Y₂O₆C₄ (C2/m, no. 12) by r2SCAN+rVV10 => static dielectric constant κ 8.7
InBe₂CuTe₄ (I4̄, no. 82) by HSE06 => calculated energy gap 1.68 eV
TiLuO₃Cl (C2/m, no. 12) by r2SCAN, of the electrons alone, at long wavelengths => refractive index 2.090, birefringence δ 0.121
LuSi2 (Cmcm) by r2SCAN => cell volume per atom 18.5 Å³/atom; vs observed: LuSi2 (P6/mmm): volume 16.44 Å³/atom (diffraction)
Li3SbS4 (Pmn21) by r2SCAN => static dielectric constant κ 6.4
KNaTi2O5 (Cm) by r2SCAN+rVV10 => cell volume per atom 14.6 Å³/atom
niggliite (SnPt) by PBEsol => resistivity anisotropy ρ_max/ρ_min 2.29, minimum eigenvalue of the electron-phonon resistivity tensor ρ_e-ph at 300 K 6.24 μΩ cm, electrical resistivity of a square nanowire 8 nm wide at 300 K 16.1 μΩ cm, Drude relaxation time at 300 K 12.0 fs, Drude plasma frequency ω_p from PBEsol 7.29 eV, Ziman resistivity ρ_e-ph at T = 77 K 1.59 μΩ cm
TiNF (P4/nmm) by r2SCAN+D4 => formation energy -2.39 eV per atom
AlGeSe (R3̄m, no. 166) by vdW-DF-cx => calculated difference between the minimum direct gap and the fundamental band gap of the freestanding monolayer 0.00 eV, depth of the highest occupied state below the vacuum level in an isolated layer 4.53 eV, vacuum level offset ΔE_vac between the two sides of an isolated layer 0.00 eV, calculated E_g(monolayer) − E_g(bulk) 0.19 eV, areal magnetization of an isolated monolayer 0 μB per nm²
PdBaH₂ (P4/mmm, no. 123) by r2SCAN => cell volume per atom 15.9 Å³/atom
yttrium oxytungstate (P2/c, no. 13) by r2SCAN+rVV10 => cell volume per atom 12.3 Å³/atom; vs observed: Y2WO6 (P212121): volume 13.01 Å³/atom (diffraction)
L12 titanium trialuminide (Pm3̄m, no. 221) by r2SCAN => ρ_calc 3.44 g cm⁻³, formation energy ΔE_cp relative to the most competing phases 32 meV/atom, DOS at E_F 0.55 per eV per atom; vs observed: TiAl3 (I4/mmm): density 3.3 g/cm³
AuLi₂Sb (P6₃/mmc, no. 194) by r2SCAN+rVV10 => cell volume per atom 19.7 Å³/atom; vs observed: AuLi2Sb (F-43m): volume 16.71 Å³/atom (diffraction)
Pt₃LaSi (P4mm, no. 99) by r2SCAN => cell volume per atom 18.7 Å³/atom
Pt₂Ge₆Ir₂S₇ (Pbcn, no. 60) by a learned potential, on a structure that the potential relaxed and DFT didn't => MLIP-relaxed volume (no DFT relaxation) 17.46 Å³/atom, formation energy from a machine-learning potential on its own relaxed structure without DFT relaxation -0.571 eV per atom, energy relative to competing phases from a machine-learning potential, on a geometry optimized with the potential but not with DFT 22 meV/atom
In₅Cu₂Li₃O₁₀ (R3̄m, no. 166) by r2SCAN => net magnetization 0.00 Bohr magnetons per atom
TaSeS (P63mc) by r2SCAN+D4 => formation energy -1.08 eV per atom
BiPbRh₄Sc₂ (P4/mmm, no. 123) by PBEsol with the coupling to phonons => Sommerfeld constant γ 9.70 mJ/(mol K²)
AlO(OH) (Pmn21) by r2SCAN+rVV10 => formation energy -2.53 eV per atom; vs observed: AlO(OH) (boehmite, Cmcm): formation enthalpy -987.4 kJ/mol, or -2.558 eV/atom (298 K)
zirconium silicon selenide (P4/nmm, no. 129) by PBEsol => minimum eigenvalue of the electron-phonon resistivity tensor ρ_e-ph at 300 K 15.42 μΩ cm, resistivity anisotropy ρ_max/ρ_min 3.44, Ziman resistivity ρ_e-ph at T = 77 K 2.05 μΩ cm, phonon-limited TCR at 300 K 0.40 % per K, Drude relaxation time at 300 K 41.1 fs, Drude plasma frequency ω_p from PBEsol 2.43 eV
KThPt2Sb2 (P-3m1) by r2SCAN => net magnetization 0.00 Bohr magnetons per atom
Bi₂SrS₄ (Pnma, no. 62) by r2SCAN+rVV10 => net magnetization 0.00 Bohr magnetons per atom
Ba4Pd4P3 (R3) by r2SCAN, from the Fermi surface => average Drude plasma frequency 1.43 eV
GaCsTe₂ (C2/c, no. 15) by r2SCAN+rVV10 => cell volume per atom 38.9 Å³/atom; vs observed: volume 38.40 Å³/atom (diffraction)
CsY3Zn4Te2 (P-3m1) by r2SCAN (remark: the magnetic order is undecided) => highest magnetic moment on any atom 0.05 μ_B, magnetization 0.01 T, magnitude of the spin polarisation P at the Fermi energy 18 %
orthorhombic tin(II) tungstate by DD-r2SCANH with spin-orbit coupling => calculated energy gap 2.33 eV; vs observed: band gap 1.7 eV (α, orthorhombic)
YTl₂SbS₄ (R3̄m, no. 166) by r2SCAN => ρ_calc 5.94 g cm⁻³, formation energy ΔE_cp relative to the most competing phases 30 meV/atom, cohesive energy per atom 3.88 eV per atom
GaLaBa₂O₅ (Pbcm, no. 57) by Boltzmann equation in r2SCAN => ratio of coherence conductivity κ_c to total lattice thermal conductivity κ_L at 300 K (BTE with the r2SCAN functional) 36 %, average lattice thermal conductivity at 300 K (r2SCAN) 1.42 W m-1 K-1, ratio of κ_L in the most conductive direction to that in the least conductive at 300 K (Boltzmann transport, r²SCAN) 1.15, lattice contribution to the thermal conductivity along the least conducting axis at 300 K, calculated by solving the BTE with the r²SCAN functional 1.32 W m-1 K-1, average phonon linewidth-to-frequency ratio at 300 K from the Boltzmann transport equation with r2SCAN 4.9 %
PtTmOS₂Cl (P3̄m1, no. 164), temperature: 300 by r2SCAN+rVV10 => κ_lat along the highest-conductivity axis (T = 300 K, r2SCAN+rVV10) 62.9 W m-1 K-1, average lattice thermal conductivity κ_L at 300 K without isotope scattering (Boltzmann transport equation, r2SCAN) 43.07 W m-1 K-1, four-phonon scattering rate of heat-carrying phonons normalized to their total rate at 300 K (Boltzmann equation, r2SCAN functional) 5 %, MFP below which phonons contribute 50% of κ_lat at 300 K (r²SCAN, BTE) 149.5 nm, κ_lat along the a axis at 300 K from the phonon Boltzmann equation in r2SCAN 62.86 W m-1 K-1, κ_lat,b (300 K, BTE, r2SCAN) 62.86 W m-1 K-1
TiGe₂O₆ (P312, no. 149), spin-unpolarized by r2SCAN+rVV10 => cell volume per atom 9.4 Å³/atom
NiWB₂ (Pnma, no. 62), (001) face, spin-unpolarized by r2SCAN => surface energy γ 2.50 J/m²
Ti₃ZnN₂ (P3̄m1, no. 164) by r2SCAN => cell volume per atom 11.8 Å³/atom